Computed values

[PET-OMat-S (machine-learned potential)] trigonal InGa2NAs2 [P3m1]: volume = 21 Å³/atom
[PBEsol] rhombohedral In3Ga4P6As [R3m], (0001)-plane biaxial strain: +3%: volume = 24 Å³/atom
[HSE06+D3(BJ)] rhombohedral Ag2S3 [R-3m], at 7.5 GPa: volume = 16 Å³/atom
[SOGGA] orthorhombic BaSrAu3 [Amm2]: volume = 27 Å³/atom
[r²SCAN] La2Au3Al4Ge [P-4m2], -2% uniaxial strain along [100]: volume = 21 Å³/atom
[PBEsol] orthorhombic In4NSb3 [I222], at 8 GPa: volume = 21 Å³/atom
[LDA] tetragonal CaLiGa3 [I-4m2]: volume = 18 Å³/atom
[r²SCAN] beta-Ti: volume = 17 Å³/atom; vs expt.: volume 17.68 Å³/atom (298 K, diffraction)
[MACE-MPA-0 (machine-learned potential)] orthorhombic Fe2PtAu3Ir2 [Pmmm]: volume = 15 Å³/atom
[r²SCAN] tetragonal YTaGe [P4/nmm]: volume = 21 Å³/atom
[r²SCAN+rVV10] SiBi4Te7 [P-3m1], at 4 GPa: volume = 30 Å³/atom
[GFN1-xTB (tight binding)] orthorhombic Ag4Cl2IBr [Fmm2]: volume = 31 Å³/atom
[EAM (force field)] hexagonal Ti3Pd13 [P-6m2]: volume = 16 Å³/atom
[r²SCAN] orthorhombic LaYbSe2S [Cmc21], uniaxial strain ∥ [010]: +0.75%: volume = 26 Å³/atom
[MACE-MPA-0+D3(BJ) (machine-learned potential)] HP1-SiS2, uniaxial strain ∥ [001]: -1.2%: volume = 23 Å³/atom; vs expt.: unstrained SiS2 (I-42d): volume 21.34 Å³/atom (diffraction)
[SOGGA] monoclinic Na2CdGeSe3Te [Cm]: volume = 27 Å³/atom